Calculated properties

Within BEEF-vdW, vanadium tin selenide (VSn2Se6) (No. 12) is found to have a density of states within about 0.2 eV of the Fermi level of 0.493 states/eV per atom, a spin polarisation near the Fermi level of 73.57 % and a largest spin moment on one atom of 1.332 μB.

A (010)-oriented slab of Mg-In-Ga compound Mg3In2Ga (~14 Å thick ({110} of the parent tetragonal lattice), outermost Ga replaced by Al) was studied in hybrid DFT (HSE06) (remark: doubtful), where its density of states within about 0.2 eV of the Fermi level equals 0.355 states/eV per atom.

Within BEEF-vdW, the (101) surface of Nb5W4Al (P4/mmm) (12.7 Å film) is found to have a density of states within about 0.2 eV of the Fermi level of 0.868 states/eV per atom.

Within rev-vdW-DF2, a (100)-oriented surface of uranium rhodium germanide (URh2Ge2) (No. 129) (8.3 Å thick) (remark: not the ground state) is found to have a density of states within about 0.2 eV of the Fermi level of 1.469 states/eV per atom, a spin polarisation near the Fermi level of 63.33 % and a largest spin moment on one atom of 1.883 μB.

A (010)-oriented surface of scandium zirconium germanide (ScZrGe4) (No. 38) (7.6 Å thick) was studied in DFT (LDA), where its density of states within about 0.2 eV of the Fermi level equals 0.713 states/eV per atom.

Within WC, a (110)-oriented surface of Ti-Ta-Ir compound Ti2TaIr (No. 123) (8.7 Å thick) is found to have a density of states within about 0.2 eV of the Fermi level of 0.969 states/eV per atom.

a (11-20)-oriented NiSiP2 surface (No. 156) (6.9 Å thick) was studied in DFT (r2SCAN), where its density of states within about 0.2 eV of the Fermi level equals 0.523 states/eV per atom.

Within hybrid DFT (HSE06), a (10-10)-oriented slab of Ta-W compound TaW6 (approx. thickness: 10 Å, orientation: {541} (parent cubic basis), substitution: Mo for outermost W) is found to have a density of states within about 0.2 eV of the Fermi level of 0.451 states/eV per atom.

Within DFT-PBEsol, a (100)-oriented surface of Cu-Zn compound CuZn8 (No. 139) (8.0 Å thick) (remark: doubtful) is found to have a density of states within about 0.2 eV of the Fermi level of 0.399 states/eV per atom.

Within rev-vdW-DF2, a (010)-oriented surface of Ti-Pt compound Ti2Pt3 (No. 63) (9.5 Å thick) is found to have a density of states within about 0.2 eV of the Fermi level of 0.764 states/eV per atom.

A (110)-oriented surface of lithium copper silicide (LiCu2Si) (No. 225) (8.0 Å thick) was studied in DFT (r2SCAN), where its density of states within about 0.2 eV of the Fermi level equals 0.305 states/eV per atom.

Within r²SCAN+SOC, a (101)-oriented surface of Nb-W-Mo compound NbW5Mo4 (No. 123) (12.4 Å thick) is found to have a density of states within about 0.2 eV of the Fermi level of 0.716 states/eV per atom.

Within DFT (r2SCAN), a (11-20)-oriented surface of scandium bismuth sulfide (Sc2BiS) (No. 166) (5.7 Å thick) is found to have a density of states within about 0.2 eV of the Fermi level of 0.431 states/eV per atom.

Within HSEsol+SOC, a (11-20)-oriented surface of La-Ag-Zn compound LaAg2Zn (No. 166) (11.4 Å thick) is found to have a density of states within about 0.2 eV of the Fermi level of 0.667 states/eV per atom.

Within hybrid DFT (HSE06), a (010)-oriented surface of palladium nickel telluride (PdNiTe) (No. 62) (5.6 Å thick) is found to have a density of states within about 0.2 eV of the Fermi level of 0.361 states/eV per atom.

The (11-20) surface of Pt3Ni5 (R3m) (5.3 Å film) was studied in DFT (r2SCAN), where its density of states within about 0.2 eV of the Fermi level equals 0.779 states/eV per atom, its spin polarisation near the Fermi level equals -46.11 % and its largest spin moment on one atom equals 1.233 μB.

Within DFT (r2SCAN), a (001)-oriented surface of manganese vanadium sulfide (Mn2VS4) (No. 12) (10.4 Å thick) is found to have a density of states within about 0.2 eV of the Fermi level of 0.469 states/eV per atom, a spin polarisation near the Fermi level of 99.80 % and a largest spin moment on one atom of 4.167 μB.

The (100) surface of PdCu5 (Cmmm) (5.5 Å film) was studied in r²SCAN+SOC, where its density of states within about 0.2 eV of the Fermi level equals 0.298 states/eV per atom.

Within PBEsol+SOC, a (001)-oriented surface of lithium uranium nitride (LiUN2) (No. 141) (8.3 Å thick) (remark: doubtful) is found to have a density of states within about 0.2 eV of the Fermi level of 1.282 states/eV per atom, a largest spin moment on one atom of 0.690 μB and a largest orbital moment on one atom, in size of 0.645 μB.

the Cu-Sn compound CuSn2 (No. 225) was studied in OFR2 (remark: doubtful), where its density of states within about 0.2 eV of the Fermi level equals 0.504 states/eV per atom and its mean Fermi velocity equals 10.58 10⁵ m/s.

A (0001)-oriented surface of Mg-Pd-Al compound Mg3Pd4Al2 (No. 164) (8.4 Å thick) was studied in DFT (r2SCAN), where its density of states within about 0.2 eV of the Fermi level equals 0.317 states/eV per atom.

Within DFT (r2SCAN), a (10-10)-oriented surface of Co-Cu-Sn compound CoCuSn2 (No. 164) (10.3 Å thick) is found to have a density of states within about 0.2 eV of the Fermi level of 0.700 states/eV per atom.

A (001)-oriented surface of Pt-Cu compound Pt2Cu5 (No. 15) (10.2 Å thick) was studied in hybrid DFT (HSE06) (remark: doubtful), where its density of states within about 0.2 eV of the Fermi level equals 0.245 states/eV per atom.

Within DFT-PBEsol, a (10-10)-oriented La3CSb surface (No. 194) (6.0 Å thick) is found to have a density of states within about 0.2 eV of the Fermi level of 1.215 states/eV per atom.

A (110)-oriented slab of Sr-Mg-Au compound Sr2MgAu (approximately 8 Å thick, indexed in the unit cell of the ordered structure) was studied in DFT-PBEsol (remark: doubtful), where its density of states within about 0.2 eV of the Fermi level equals 0.909 states/eV per atom.

Within optB88-vdW, a (010)-oriented surface of Pd-Au compound Pd5Au (No. 12) (16.6 Å thick) (remark: doubtful) is found to have a density of states within about 0.2 eV of the Fermi level of 1.963 states/eV per atom.

A (001)-oriented surface of aluminum selenide (Al5Se8) (No. 216) (15.6 Å thick) was studied in PBEsol+D3, where its density of states within about 0.2 eV of the Fermi level equals 0.333 states/eV per atom.

Within r²SCAN-L, the Sr-Ag compound Sr4Ag (No. 87) is found to have a density of states within about 0.2 eV of the Fermi level of 1.238 states/eV per atom.

Within GAM, a (110)-oriented surface of W-Pd-Cu compound WPd3Cu2 (No. 123) (3.9 Å thick) is found to have a density of states within about 0.2 eV of the Fermi level of 0.659 states/eV per atom.

Within r²SCAN+SOC, a (100)-oriented surface of hafnium zirconium nitride (HfZr2N) (No. 36) (6.4 Å thick) is found to have a density of states within about 0.2 eV of the Fermi level of 0.836 states/eV per atom.

A (110)-oriented surface of Ti-Ta compound Ti8Ta (No. 139) (18.4 Å thick) was studied in r²SCAN+D3(BJ)-ATM, where its density of states within about 0.2 eV of the Fermi level equals 1.712 states/eV per atom.

In experiments on NdCoAsO (P4/nmm), the ordered moment is 1.39 μB (tetragonal ZrCuSiAs type, for Nd, 0.3 K, powder neutron diffraction). NdCoAsO (No. 129) was studied in DFT-PBEsol, where its density of states within about 0.2 eV of the Fermi level equals 1.895 states/eV per atom, its spin polarisation near the Fermi level equals 87.83 % and its largest spin moment on one atom equals 2.865 μB.